{"compound": "zinc-blende MnS", "lab value": "volume = 21.95 Å³/atom (diffraction)", "method": "BEEF-vdW", "V/N [Å^3/atom]": 21.6}
{"compound": "Ba4B11O20F", "space_group": "#36", "system": "r²SCAN-relaxed geometry", "method": "G0W0 from r²SCAN, plus r²SCAN's shift by spin-orbit coupling", "calculated minimum direct band gap [eV]": 8.02}
{"compound": "zinc-blende ZnSe", "space_group": "#216", "lab value": "volume = 22.76 Å³/atom (diffraction)", "method": "r²SCAN+D3", "V/N [Å^3/atom]": 22.4}
{"compound": "BiMn2O5", "space_group": "#55", "method": "HSE06 hybrid DFT", "formation energy [eV per atom]": -1.61}
{"compound": "witherite (BaCO3)", "space_group": "#62", "lab value": "volume = 15.19 Å³/atom (diffraction)", "method": "DFT (PBEsol)", "V/N [Å^3/atom]": 14.9}
{"compound": "scheelite HfGeO4", "method": "DFT-LDA", "isotropic shear modulus [GPa]": 104, "isotropic Young's modulus [GPa]": 274, "isotropic Poisson's ratio": 0.317, "stiffness matrix element C11 [GPa]": 452, "stiffness matrix element C12 [GPa]": 190, "stiffness matrix element C13 [GPa]": 153}
{"compound": "columbite NiNb2O6", "method": "BLYP", "Ni spin magnetic moment ms [Bohr magnetons]": 1.55}
{"compound": "diamond (C)", "lab value": "shear modulus = 535 GPa (diamond, isotropic average), Young's modulus = 1000 GPa (diamond, 298 K), Poisson's ratio = 0.07 (diamond, CVD), C11 = 1076 GPa (diamond, 300 K), C12 = 125 GPa (diamond, 300 K)", "method": "RPBE", "isotropic shear modulus [GPa]": 507, "isotropic Young's modulus [GPa]": 1084, "isotropic Poisson's ratio": 0.0689, "stiffness matrix element C11 [GPa]": 1027, "stiffness matrix element C12 [GPa]": 115, "stiffness matrix element C13 [GPa]": 115}
{"compound": "ScAg2", "space_group": "#139", "method": "vdW-DF-cx", "formation energy [eV per atom]": -0.34}
{"compound": "monoclinic Cu2GeS3", "lab value": "a = 5.3 Å (on the paper's own axes)", "method": "LAK", "cell length a [Å]": 6.538, "unit-cell parameter b [Å]": 11.434, "lattice constant c [Å]": 6.554, "β angle [degrees]": 108.89}
{"compound": "A15 Zr3Au", "space_group": "#223", "lab value": "a = 5.482 Å (A15)", "method": "DFT (PBE)", "cell length a [Å]": 5.522}
{"compound": "PbCu2O2", "space_group": "#15", "system": "r²SCAN-relaxed geometry", "lab value": "band gap = 1.7 eV (powder, optical measurement)", "method": "B3LYP", "calculated minimum direct band gap [eV]": 2.25}
{"compound": "perovskite SrGeO3", "method": "optB86b-vdW", "stiffness matrix element C33 [GPa]": 306, "stiffness matrix element C44 [GPa]": 148, "stiffness matrix element C66 [GPa]": 148}
{"compound": "Tl2BiP2S7", "space_group": "#15", "method": "rev-vdW-DF2", "calculated minimum direct band gap [eV]": 1.99}
{"compound": "Cr2(SO4)3", "space_group": "#148", "lab value": "formation enthalpy = -695.7 kcal/mol (298 K)", "method": "DFT (PBEsol)", "formation energy [eV per atom]": -1.58}
{"compound": "PbTaSe2", "space_group": "#187", "lab value": "volume = 23.96 Å³/atom (diffraction)", "method": "DFT-LDA", "V/N [Å^3/atom]": 23.1}
{"compound": "c-Zr3N4", "method": "r²SCAN+D4", "formation energy [eV per atom]": -1.82}
{"compound": "tetragonal CdP2", "method": "r²SCANh", "static relative permittivity": 10.1}
{"compound": "Na2Ti2Sb2O", "space_group": "#139", "method": "vdW-DF-cx", "Ti spin magnetic moment ms [Bohr magnetons]": 0.00}
{"compound": "LiIn", "space_group": "#227", "method": "DFT-LDA", "formation energy [eV per atom]": -0.34}
{"compound": "wurtzite ZnS", "space_group": "#186", "lab value": "C33 = 138 GPa (single crystal, ultrasonic), C44 = 28.6 GPa, C66 = 32.4 GPa", "method": "revPBE", "stiffness matrix element C33 [GPa]": 126, "stiffness matrix element C44 [GPa]": 27.1, "stiffness matrix element C66 [GPa]": 31.2}
{"compound": "ZrSnS3", "space_group": "Pnma", "method": "RPBE", "remark": "it relaxed far from the starting structure", "top Γ-point phonon frequency ν_max with the long-range dipole-dipole (LO-TO) correction [cm^-1]": 315}
{"compound": "NaGe3P3", "space_group": "Pmc21", "lab value": "volume = 22.51 Å³/atom (93 K, diffraction)", "method": "revTPSS", "V/N [Å^3/atom]": 22.6}
{"compound": "akimotoite (MgSiO3)", "lab value": "MgSiO3 (enstatite, Pbca): band gap = 8.8 eV (300 K, normal-incidence specular reflectance)", "method": "HSE06+D3", "calculated minimum direct band gap [eV]": 8.61}
{"compound": "wolframite-type MgMoO4", "space_group": "P2/c", "method": "r²SCAN+rVV10", "cohesive energy per atom [eV per atom]": 5.73}
{"compound": "xenotime-type LuPO4", "lab value": "band gap = 8.27 eV (approximate)", "method": "vdW-DF3-opt2", "calculated E_gap [eV]": 5.93}
{"compound": "K2Si2O5", "space_group": "Cc", "lab value": "formation enthalpy = -2508.7 kJ/mol (monoclinic, 298 K)", "method": "vdW-DF3-opt2", "formation energy [eV per atom]": -2.66}
{"compound": "KFeO2", "space_group": "#61", "lab value": "volume = 15.55 Å³/atom (diffraction)", "method": "optB88-vdW", "V/N [Å^3/atom]": 15.3}
{"compound": "CeRu4P12", "space_group": "#204", "method": "HSE06+D3", "formation energy [eV per atom]": -0.96}
{"compound": "otavite (CdCO3)", "method": "HSE06 hybrid DFT", "calculated minimum direct band gap [eV]": 5.58}
{"compound": "cubic Cs2SnBr6", "method": "HSE06 hybrid DFT", "V/N [Å^3/atom]": 39.0}
{"compound": "Mg7Si4O14(OH)2", "space_group": "C2", "method": "HSEsol", "calculated E_gap [eV]": 6.48}